crystal	space group	case	experiment	method	remark	theoretical band gap [eV]
AlAu3Na4	R3m	-	-	r2SCAN	-	0.0
orthorhombic LaScO3	Pnma	-	band gap = 6.0 eV (onset of optical conductivity)	DD-r2SCANH with spin-orbit coupling	-	6.6
Zn2GeO4	Pnma	-	Zn2GeO4 (R-3): band gap = 4.68 eV	HSE06	-	4.0
ZnAlSbTe	R3m	-	-	HSEsol	-	2.0
O4PtV	I4_1md	-	-	HSE06	-	2.1
Ca(BrO3)2·H2O	P2_1/c	-	-	r2SCAN	-	4.8
S6Sb3Y	P2_1/m	-	-	HSE06	-	1.6
Zn3In2Te6	C2	-	-	HSE06	-	1.6
cubic yttria	-	-	band gap = 5.6 eV (approximate)	HSE06	-	5.7
HgAs2	P-3m1	-	-	r2SCAN+rVV10	-	0.2
monoclinic lutetia	C2/m	-	Lu2O3 (Ia-3): band gap = 5.5 eV (optical edge)	HSE06	-	5.7
Mg2O8Ti3	P6_3mc	-	-	r2SCANh	-	4.1
Cd3O7Ti2	Cmc2_1	start: r²SCAN	-	GW (G₀W₀@r2SCAN)	-	3.6
AGGS	P1	-	AgGaGeS4 (Fdd2): band gap = 2.8 eV	HSE06	-	2.6
AlInS2Se	Cc	-	-	DD-RSH-CAM with spin-orbit coupling	-	3.5
CdMgO4Zn2	Pmn2_1	-	-	HSE06	-	2.6
Ga2SnO4F2	Pnma	-	-	HSE06	-	4.1
O13Ti8	R-3	-	-	HSE06	-	1.5
delafossite copper scandium oxide	R-3m	-	optical gap = 3.88 eV (3-layer polytype, powder, UV-vis absorption spectra)	r2SCAN+U	-	3.0
strontium orthosilicate	Imma	-	-	HSE06	-	4.8
cobalt diphosphide	P2_1/c	-	band gap = 0.34 eV (powder, temperature dependence of resistivity)	HSE06	-	0.8
ordered Ga0.25Al1.75O3	R-3	-	-	DD-r2SCANH with spin-orbit coupling	-	9.3
BaLi4P2	R-3m	-	-	r2SCAN	-	1.1
AlNi8Si2	Immm	-	-	r2SCAN	-	0.0
Pt2Te2Tm5	Cmce	-	-	HSE06	4f levels left out	0.0
Nb6O16Sr	Amm2	-	-	G0W0 with spin-orbit coupling	-	3.3
Mn2O6Pb	P-31m	-	-	HSE06	-	2.2
Sr4SeS3	Pm-3m	-	-	HSE06	-	3.4
B2O6ScY	R-3	-	-	HSE06	-	6.6
Cs2S5Th2	Cmce	-	-	HSE06	-	2.0
ordered Cd0.25Zn0.75S	P-43m	-	Cd0.25Zn0.75S (alloy, P63mc): band gap = 3.2 eV (film, optical absorption)	DD-RSH-CAM with spin-orbit coupling	-	3.6
Al12Mg16Ti	I-43m	-	-	r2SCAN	-	0.0